Computed values

Al2O3 in R3m, biaxial ε_∥ = -0.75%, (0001) plane
functional: GW (G0W0 from PBE)
theoretical band-gap energy: 6.88 eV
expt.: unstrained Al2O3 (α, R-3c): band gap 8.8 eV (direct)

Pb5SnS4Se2 in C2/m
functional: PET-OMAD-S (machine-learned potential)
E_f: -0.52 eV per atom

Cd6Se5Te in R3
functional: PET-OMAD-S (machine-learned potential)
compression modulus: 48 GPa

Ni4TiGeO8 in F-43m
functional: HSE03
largest atomic spin magnetic moment: 1.693 μ_B

Ge5Si in P-3m1, -3% biaxial strain in the (0001) plane, other dimensions held
functional: r²SCANh
theoretical smallest direct gap: 1.112 eV

LaBiFe2O6 in R3
functional: DFT (PBEsol)
density of states at the Fermi level: 0.490 states/eV per atom
spin polarization around the Fermi energy: -100 %
largest atomic spin magnetic moment: 3.445 μ_B

Zr2Si3C3Sn2 in R3m
functional: DFT-LDA
near-Fermi-level density of states (DOS, window half-width ≈ 0.2 eV): 0.389 states/eV per atom

WVC2 in Pmm2, +1.2% [001]/[100] shear strain
functional: DFT (PBEsol)
theoretical band-gap energy: 0.00 eV

ordered Sn0.375Ge0.625 in Pm, biaxial ε_∥ = +0.5%, (001) plane
functional: DFT (r2SCAN)
theoretical band-gap energy: 0.00 eV

Cu2NI in I-4m2
functional: DFT-LDA
average volume per atom: 18.6 A^3/atom

altaite (PbTe)
functional: hybrid DFT (HSE06)
theoretical band-gap energy: 1.07 eV
expt.: band gap 0.31 eV (rock salt, 300 K)

ordered Hg0.25Mg0.75S in Cm
functional: DFT (PBE)
electron band mass: 0.21 m_e

Pd5IrGeSi2 in Amm2, biaxial ε_∥ = +3%, (010) plane
functional: DFT (PBE)
average volume per atom: 15.2 A^3/atom

Zr7P4O8 in P-1, +0.5% uniaxial deformation along [010]
functional: DFT (r2SCAN)
theoretical band-gap energy: 0.85 eV

EuSnN2 in P3m1, biaxial ε_∥ = +1.6%, (0001) plane
functional: DFT (PBE)
remark: doubtful
spin polarization around the Fermi energy: 87.67 %

Mg4HfSiO8 in C2/m, -1% uniaxial deformation along [010]
functional: DFT (PBE)
elastic strain energy: 0.646 meV/atom
uniaxial stress σ (positive in tension): -1.719 GPa

ordered ReS1.5Se0.5 in P3m1
functional: rVV10
average volume per atom: 18.9 A^3/atom

WTe2, sheet, +3% biaxial strain in its plane
functional: WC
remark: without LO-TO splitting
ω_max(Γ): 233 1/cm

BaZrTe3 in Pnma
functional: PET-OMAD-S (machine-learned potential)
remark: without LO-TO splitting
ω_max(Γ): 208 1/cm

Pb6S5Se in C2/m, biaxial ε_∥ = -1.5%, (001) plane
functional: DFT (PBEsol)
average volume per atom: 25.7 A^3/atom

21R-SiC in R3m, biaxial ε_∥ = +1%, (0001) plane
functional: DFT (PBEsol)
ε_⊥ (normal to the (0001) plane): -0.206 %

B4P2AsSb in Cm
functional: DFT (PBE)
crystallographic density D_x: 4.518 g cm⁻³
mean NN distance: 2.012 Å
cell parameter a: 11.28 Å
unit-cell parameter b: 3.393 Å
cell length c: 5.889 Å
conventional-cell β: 99.96 deg

TaN in P6_3/mmc
functional: DFT (r2SCAN)
E_f: -1.08 eV per atom
expt.: TaN (phase not stated): formation enthalpy -58.2 kcal/mol, or -1.26 eV/atom (298 K)

Mo2PtAg in Pmm2, -1.2% uniaxial deformation along [010]
functional: EAM (force field)
elastic strain energy: 1.270 meV/atom
uniaxial stress σ (positive in tension): -2.086 GPa

AuAg2CuIn12 in Pmm2, under 2 GPa pressure
functional: DFT (r2SCAN)
longest In–neighbour distance in the first coordination sphere: 3.332 Å
relative change in volume ΔV/V_0: -3.505 %

GeSi2 in Imm2, under 0.5 GPa pressure
functional: PET-OMAD-S (machine-learned potential)
remark: without LO-TO splitting
ω_max(Γ): 479 1/cm

In3AlGa2N6 in P31m
functional: DFT (PBEsol)
E_f: -0.35 eV per atom

TaMoGe2Si2 in Amm2
functional: MACE-MPA-0 (machine-learned potential)
lowest Γ-point phonon frequency excluding acoustic modes (imaginary reported as negative): 120.7 1/cm

InI in Cmcm, -1.6% uniaxial deformation along [010]
functional: rev-vdW-DF2
electron band mass: 0.23 m_e

IrCoAl2 in P4/mmm, -1% uniaxial strain along [110]
functional: rSCAN
magnetic moment: 0.08 μB/atom

wurtzite GaN, biaxial ε_∥ = +1.5%, (11-20) plane
functional: GW (G0W0 from PBE)
theoretical band-gap energy: 2.82 eV
expt.: unstrained GaN (P63mc): band gap 3.34 eV

CsBa2PI2 in P-6m2, +1.12% [0001]/[11-20] shear strain
functional: PBE+D3
remark: doubtful
harmonic average of the effective mass of holes over crystal directions: 5.563 m_e